AlGa2N3 in No. 186 | PET-OMat-S (machine-learned potential) | volume per atom: 11.4 A^3/atom
Na3H6AsO7 in No. 146 | MACE-MPA-0 (machine-learned potential) | volume per atom: 10.0 A^3/atom
Sn3Ni3Ti2Hf in No. 44 | DFT (PBE) | volume per atom: 18.1 A^3/atom
AuK5PSb in No. 186 | PET-MAD-S 1.6+D3(BJ) (machine-learned potential) | volume per atom: 34.9 A^3/atom
HgCd2S3 in No. 119, (001) in-plane biaxial strain of +1% | DFT (PBEsol) | volume per atom: 25.2 A^3/atom
delta-AuSn in P63/mmc | DFT (PBE) | volume per atom: 23.9 A^3/atom; vs lab value: volume 22.35 Å³/atom (diffraction)
MoTaS2Se2 in No. 156 | PBE+D3(BJ) | volume per atom: 19.3 A^3/atom
ordered Zr0.75Ti0.25N in No. 47 | DFT (PBE) | volume per atom: 11.6 A^3/atom
Au5Cu3 in No. 139, -1.6% strain applied along the [110] axis | MACE-MPA-0 (machine-learned potential) | volume per atom: 16.0 A^3/atom
CdHgSSe in R3m, -1% uniaxial strain along [0001] | Stillinger-Weber (force field) | volume per atom: 26.2 A^3/atom
InBAsSb in R3m | PBE+D3(BJ) | volume per atom: 23.3 A^3/atom
Mo2TiN3 in No. 194 | DFT (PBE) | volume per atom: 9.9 A^3/atom